Calculations on KVN2 (Fd-3m) with TPSS yield a calculated VBM–CBM gap of 0.72 eV. With SevenNet-l3i5 (machine-learned potential), we obtain for PdFe4 (C2/m) a Hill-averaged shear modulus G_H of 36.96 GPa, a Hill Young's modulus E_H of 103.9 GPa, a Poisson's ratio (Voigt–Reuss–Hill average) of 0.406, a longitudinal wave velocity of the polycrystalline aggregate of 5.187 km/s, a transverse acoustic velocity v_T in polycrystalline form of 2.065 km/s and a Debye temperature from elastic constants of 299.1 K. Calculations on alpha-WCl6 (+6.75% shear strain between [1-100] and [11-20]) with rev-vdW-DF2 yield a strain energy of 2.682 meV/atom and a shear component of the stress tensor of 0.498 GPa. Calculations on CaTiIrAl (F-43m) with DFT-HSE06 yield a compression modulus of 135 GPa. Calculations on CrAu2 (I4/mmm) with MACE-MPA-0 (machine-learned potential) yield a mean atomic volume of 17.3 Å³ per atom. Calculations on LiFeHfSnO6 (R3) with DFT-HSE06 (remark: not the ground state) yield a largest local magnetic moment (spin contribution) of 4.188 μ_B. Calculations on RuIr7 (Fm-3m) with DFT-HSE06 yield a DOS within ~0.2 eV of E_F of 0.677 states/eV per atom. With DFT-PBEsol, we obtain for NaLi2YP2 (P-3m1) (on the lattice of NaLi2AcP2) an elastic constant C33 of 7.21 GPa, an elastic constant C44 of 33.99 GPa, a Poisson's ratio (Voigt–Reuss–Hill average) of -0.064, a longitudinal wave velocity of the polycrystalline aggregate of 4.170 km/s, a transverse acoustic velocity v_T in polycrystalline form of 3.036 km/s and a Debye temperature from elastic constants of 360.9 K. With rMS-RPBEl, we obtain for TiRh2Al5 (P2/m) a ΔE_f of -0.54 eV/atom. With HSE03, we obtain for Ni2CuTi5 (Imm2) a DOS within ~0.2 eV of E_F of 0.990 states/eV per atom. Calculations on ilmenite-type ZnGeO3 (-0.75% biaxial strain in the (11-20) plane) with DFT-PBEsol yield an onset energy of strong light absorption (abs. coeff. 10/μm) of 4.073 eV, a reflectance at 589 nm of 13.81 %, a n(589 nm) of 2.183, an absorption index k at 589 nm of 0.000, a n(193 nm) of 2.284 and an absorption index k at 193 nm of 0.713. With LDA+U, we obtain for Sr2ZrHfO6 (Fm-3m) (on the lattice of Sr2ZrTiO6) (remark: doubtful) a hole effective mass m_h* harmonically averaged over directions of 1.148 m_0. With SevenNet-l3i5 (machine-learned potential), we obtain for Cd3BN3 (P4/mmm) a lowest ω_opt(Γ) (< 0 if imaginary) of 48.40 cm-1. Calculations on MnTiVO4 (Cm) with DFT-PBEsol yield a ΔE_f of -2.25 eV/atom. Calculations on NiPbH6 (R-3m) (-1.2% biaxial strain in the (10-10) plane) with DFT-HSE06 yield a calculated E_g^dir of 3.167 eV, a strain energy of 0.945 meV/atom and an average in-plane stress (σ_xx + σ_yy)/2 (tensile > 0) of -1.111 GPa. With r²SCANh, we obtain for MnGeCl4 (C2/m) a total magnetic moment per atom of 0.83 Bohr magnetons per atom. As measured, Al (Fm-3m) has a band gap of 0 eV (a metal, no gap). Calculations on fcc Al with vdW-DF-cx yield a calculated VBM–CBM gap of 0.00 eV. Calculations on Sc4AsTeSeS (Imma) (Imma order with 50% unlike pairs) with DFT-PBEsol yield a mean atomic volume of 20.2 Å³ per atom. In the lab, C14H10N2 (P21/c) shows a = 10.756, b = 5.601, c = 8.329 Å (single crystal, 296 K, single-crystal X-ray diffraction, on the paper's own axes). With r²SCAN+D3(BJ), we obtain for C14H10N2 (P21/c) a unit-cell parameter a of 10.60 angstrom, a lattice constant b of 5.497 angstrom, a lattice constant c of 8.103 angstrom, a calculated density of 1.471 g/cm^3, a mean nearest-neighbour distance of 1.141 angstrom and a lattice parameter β (conventional cell) of 99.43 deg. With DFT-HSE06, we obtain for CaPdGe (P21/c) a DOS within ~0.4 eV of E_F of 0.308 states/eV per atom. Calculations on VSn (P213) (on the lattice of VGe) with DFT-HSE06 yield a DOS within ~0.2 eV of E_F of 0.327 states/eV per atom, a Hill-averaged shear modulus G_H of 39.28 GPa, a Hill Young's modulus E_H of 113.5 GPa, an elastic constant C11 of 397.3 GPa, an elastic constant C12 of 309.9 GPa and an elastic constant C44 of 36.59 GPa. With LAK, we obtain for TiNiCo2 (P4/mmm) (remark: doubtful) a total magnetic moment per atom of 0.45 Bohr magnetons per atom. Calculations on SrP (C2/m) with DFT-r2SCAN yield a unit-cell parameter a of 15.38 angstrom, a lattice constant b of 4.484 angstrom, a lattice constant c of 7.461 angstrom, a calculated density of 3.133 g/cm^3, a mean nearest-neighbour distance of 2.737 angstrom and a lattice parameter β (conventional cell) of 102.2 deg. Calculations on Li (I4/mmm) with PBEsol+SOC yield a DOS within ~0.4 eV of E_F of 0.477 states/eV per atom.